DFT results

r2SCAN run on LiAg3Ge2O6 in #4 finished: electron effective mass = 0.40 m₀
HSE06 run on InAl3As4 in P-43m, -1.6% uniaxial strain along [001] finished: calculated smallest valence-to-conduction band gap at the same k-point = 2.098 eV
HSE06 run on BeZn5S4Se2 in #156 finished: calculated smallest valence-to-conduction band gap at the same k-point = 2.978 eV, hole conductivity effective mass (directional harmonic mean) = 0.453 m₀
PBEsol run on MgCd2PClI2 in Pm finished: Hill shear modulus = 7.27 GPa, aggregate Young's modulus Y (VRH) = 19.53 GPa, polycrystalline Poisson's ratio ν (Hill average) = 0.344, longitudinal acoustic velocity (polycrystalline average) = 2.709 km s⁻¹, polycrystalline transverse sound velocity = 1.322 km s⁻¹
r2SCAN run on indium vanadium oxide (InVO4) in #63, -1.6% strain applied along the [100] axis finished: frequency of the lowest Γ-point optical mode (negative values denote imaginary frequencies) = 107.9 cm^-1, average electronic part of the relative permittivity = 3.854, long-wavelength index of refraction (isotropic average) = 1.963
r2SCAN run on Sc2ZrIn in P4/mmm, -2% biaxial strain in the (001) plane (remark: without LO-TO splitting) finished: maximum zone-center phonon frequency (no LO-TO splitting) = 205 cm^-1
r2SCAN run on scandium indium zirconium carbide (ScInZr2C4) in #65, at the lattice parameters of ScInZr2N4 finished: bulk resistivity at room temperature = 27.1 μΩ-cm
PET-MAD-S 1.6 (machine-learned potential) run on silver copper gold antimonide (Ag4CuAu3Sb4) in #121 finished: Hill shear modulus = 12.75 GPa, aggregate Young's modulus Y (VRH) = 36.15 GPa, Γ-point frequency of the computational cell's topmost phonon branch = 158.8 cm^-1, formation energy referenced to the P4/nmm phases of AgCuSb and AgAuSb = 7.239 meV per atom, polycrystalline Poisson's ratio ν (Hill average) = 0.418, longitudinal acoustic velocity (polycrystalline average) = 2.947 km s⁻¹
PBEsol run on intermetallic ZrAuAg4 in #191 finished: calculated electronic band gap = 0.00 eV
GAM run on vanadium sulfide (V2S3) in #167, at a pressure of 2 GPa finished: V/N = 15.7 A^3/atom
r2SCAN run on strontium aluminum arsenide (Sr3Al2As4) in #12 (remark: doubtful: the gap is so narrow that the bands may be inverted) finished: hole conductivity effective mass (directional harmonic mean) = 0.381 m₀
HSE06 run on zinc telluride (ZnTe) in #181, +2.4% equibiaxial strain in (11-20), other strain components zero finished: calculated electronic band gap = 1.10 eV [experiment: unstrained ZnTe (F-43m): band gap = 2.26 eV]